According to PET-OMat-S (machine-learned potential), tetragonal RuCoSi$_{4}$ in P4/mmm (at p = 16 GPa) has a volume per atom of 12.9 Å^3/atom. In the lab, unstrained MnN2O6 (Pa-3) shows a volume of 11.85 Å³/atom (diffraction). According to PET-OMat-S (machine-learned potential), MnN2O6 in Pa-3 (+1% uniaxial strain along [111]) has a volume per atom of 13.4 Å^3/atom. According to DFT-PBEsol, ZnHgSSe in R3m (+1% uniaxial strain along [11-20]) has a volume per atom of 23.9 Å^3/atom. According to PBE+D3(BJ), rhombohedral NaHP$_{2}$O$_{6}$ in R32 has a volume per atom of 7.4 Å^3/atom. As measured, unstrained BaTiO3 (R3m) has a volume of 12.84 Å³/atom (diffraction). At the PET-MAD-S 1.6 (machine-learned potential) level, rhombohedral barium titanate (-1.5% uniaxial deformation along [0001]) shows a volume per atom of 12.9 Å^3/atom. According to DFT (LDA), orthorhombic dimolybdenum carbide (at p = 7.5 GPa) has a volume per atom of 11.7 Å^3/atom. Measurements on ZrN (Fm-3m) find a volume of 11.99 Å³/atom (diffraction). At the DFT-PBEsol level, rock-salt zirconium nitride in Fm-3m shows a volume per atom of 11.7 Å^3/atom. According to PET-OMat-S (machine-learned potential), Hf2MoMnAl2 in Amm2 has a volume per atom of 16.7 Å^3/atom. According to CHGNet 0.3.0 (machine-learned potential), monoclinic In$_{3}$GaN$_{4}$ in Cm has a volume per atom of 14.9 Å^3/atom. According to SevenNet-0+D3(BJ) (machine-learned potential), monoclinic Cd$_{2}$Mn$_{2}$SeTe$_{3}$ in Cm (+3% (001) biaxial strain) has a volume per atom of 31.3 Å^3/atom. At the MACE-MPA-0 (machine-learned potential) level, tetragonal BaCaTi$_{2}$O$_{6}$ in P4mm shows a volume per atom of 12.8 Å^3/atom. At the PET-OMat-S (machine-learned potential) level, ScGaO3 in I4/mcm shows a volume per atom of 10.7 Å^3/atom. At the DFT-PBEsol level, cubic MgFeTi$_{4}$O$_{8}$ in F-43m shows a volume per atom of 10.6 Å^3/atom. According to PET-MAD-S 1.6 (machine-learned potential), orthorhombic PdAg$_{2}$ZnAl$_{4}$ in Amm2 (-1.6% (010) biaxial strain) has a volume per atom of 15.9 Å^3/atom. According to SevenNet-l3i5 (machine-learned potential), tetragonal CeAlGe in I4$_{1}$md (+3% uniaxial deformation along [100]) has a volume per atom of 22.6 Å^3/atom. At the DFT (r2SCAN) level, TiTaSi2 in P-6m2 (+2.4% uniaxial strain along [001]) shows a volume per atom of 15.4 Å^3/atom. According to PET-OMAD-S (machine-learned potential), orthorhombic W$_{2}$TeO$_{9}$ in Cmmm has a volume per atom of 15.2 Å^3/atom. According to DFT-PBE, rhombohedral Hf$_{2}$Ti$_{2}$VN$_{5}$ in R-3m (-1.5% uniaxial deformation along [11-20]) has a volume per atom of 10.2 Å^3/atom. According to DFT-PBE, tetragonal Be$_{12}$Hf in I4/mmm has a volume per atom of 9.0 Å^3/atom. According to MACE-MPA-0 (machine-learned potential), cubic lithium indium telluride in Fd-3m has a volume per atom of 27.5 Å^3/atom. At the EAM (force field) level, tetragonal FeAu$_{7}$ in I4/mmm (-2% uniaxial deformation along [110]) shows a volume per atom of 16.2 Å^3/atom. According to r2SCAN+rVV10, tetragonal CdSnSe$_{2}$ in P4mm has a volume per atom of 27.3 Å^3/atom. At the DFT-PBEsol level, cubic PbBrI in F-43m (at p = 4 GPa) shows a volume per atom of 32.5 Å^3/atom. According to DFT-PBEsol, tetragonal AlSiGeNbO$_{8}$ in I-4m2 has a volume per atom of 10.1 Å^3/atom.